First-principles data

1. Al₅TaTiV in P4/mmm: DFT (LDA) N(E) within ~0.2 eV of EF 0.457 states/eV per atom
2. IrRuSi₂ in P4/mmm, constrained to the RuCoSi₂ lattice: DFT-PBEsol N(E) within ~0.2 eV of EF 0.619 states/eV per atom, Fermi velocity averaged over the Fermi surface 3.669 10⁵ m/s
3. Al in Fm-3m, at 20 GPa: PBE+D4 N(E) within ~0.2 eV of EF 0.322 states/eV per atom, Fermi velocity averaged over the Fermi surface 15.03 10⁵ m/s, Drude ħω_p (rms average over x, y and z) 12.46 eV, bulk resistivity × MFP, directional mean 5.245 10⁻¹⁶ Ω m² [expt.: Al (Fm-3m) at ambient pressure: plasma energy 14.76 eV (Drude fit to measurements, epsilon infinity taken as 1), product of resistivity and mean free path 7.6 10⁻¹⁶ Ω m² (single crystal, by Fuchs' model, residual resistivity against thickness)]
4. NbGa3 in I4/mmm, +1.5% biaxial strain in the (001) plane, other dimensions held: DFT-PBE N(E) within ~0.2 eV of EF 0.173 states/eV per atom, Fermi velocity averaged over the Fermi surface 3.240 10⁵ m/s, E_strained − E_unstrained 7.243 meV per atom, direction-averaged in-plane stress σip (positive for tension) 4.495 GPa
5. C₃Si₂Ta in I-4m2: DFT (LDA) N(E) within ~0.2 eV of EF 0.354 states/eV per atom, polycrystalline shear modulus in the Voigt-Reuss-Hill approximation 83.10 GPa, E_VRH 221.2 GPa, elastic stiffness constant C11 406.9 GPa, elastic stiffness constant C12 78.50 GPa, elastic stiffness constant C13 164.8 GPa
6. B11 AgZr in P4/nmm, [110] axis strained by +3.6%, remaining dimensions unchanged: DFT-PBEsol N(E) within ~0.2 eV of EF 0.580 states/eV per atom, Fermi velocity averaged over the Fermi surface 4.600 10⁵ m/s, Drude ħω_p (rms average over x, y and z) 4.403 eV, bulk resistivity × MFP, directional mean 13.20 10⁻¹⁶ Ω m², E_strained − E_unstrained 14.99 meV per atom, stress along the uniaxial loading direction (positive for tension) 6.536 GPa
7. AlCuTa₂ in P4/mmm: DFT (r2SCAN) N(E) within ~0.2 eV of EF 0.693 states/eV per atom, Fermi velocity averaged over the Fermi surface 3.760 10⁵ m/s, polycrystalline shear modulus in the Voigt-Reuss-Hill approximation 74.12 GPa, E_VRH 195.3 GPa, elastic stiffness constant C11 335.2 GPa, elastic stiffness constant C12 88.60 GPa
8. Cu₃Pt in Pm-3m, under an applied pressure of 9 GPa: DFT-PBE (remark: doubtful) N(E) within ~0.2 eV of EF 0.467 states/eV per atom, Fermi velocity averaged over the Fermi surface 5.148 10⁵ m/s